First-principles data

Formula & Symmetry & System & Theory & Average volume per atom [Å3/atom] & experiment \\
\hline
ordered Hf₀.₆Zr₀.₄N & R3̄m & (0001)-plane biaxial strain: -0.75% & DFT-PBEsol & 11.4 & - \\
In₂AlPSb₂ & C2/m & at 6 GPa & DFT-PBE & 23.3 & - \\
CoNi & P4/mmm & +1.5% biaxial strain in the (001) plane & DFT-PBEsol & 10.5 & - \\
Nb3CrN4 & Imm2 & at 6 GPa & PET-MAD-S 1.6 (machine-learned potential) & 10.0 & - \\
ordered Sn₀.₅Si₀.₅O₂ & Pmn2₁ & (001)-plane biaxial strain: +1% & rigid-ion Morse (force field) & 10.2 & - \\
perovskite-type RbNbO₃ & Amm2 & (001)-plane biaxial strain: -4.5% & PET-OMat-S (machine-learned potential) & 13.9 & unstrained RbNbO3 (Amm2): volume 13.63 Å³/atom (300 K, diffraction) \\
RbLaSn₂O₆ & P4/mmm & - & MACE-MPA-0 (machine-learned potential) & 14.0 & - \\
WSSe & R3m & - & PBE+D3(BJ) & 18.5 & - \\
Pd₃Cd₃Sb₂ & Pm & - & DFT-PBEsol & 19.2 & - \\
CaTaO₃ & Pm3̄m & +0.75% strain applied along the [110] axis & SevenNet-l3i5 (machine-learned potential) & 13.0 & - \\
cristobalite-type BAsO4 & I-4 & +2% biaxial strain in the (110) plane & DFT-PBEsol & 11.9 & unstrained BAsO4 (I-4): volume 11.26 Å³/atom (diffraction) \\
Sn₆O & P3̄1m & - & DFT-PBEsol & 23.6 & - \\
InSb & P4/mmm & started as P4/mmm & optB88-vdW & 29.3 & InSb (F-43m): volume 34.12 Å³/atom (diffraction) \\
Be₃MnAu₃Hg & R3 & (0001)-plane biaxial strain: -1.5% & PET-OMat-S (machine-learned potential) & 14.4 & - \\
Sr₂MnFeO₆ & P4/mmm & (001)-plane biaxial strain: -0.75% & SevenNet-l3i5 (machine-learned potential) & 11.8 & - \\
ordered SnS₁.₅Te₀.₅ & C2 & - & PET-OMAD-S (machine-learned potential) & 30.1 & - \\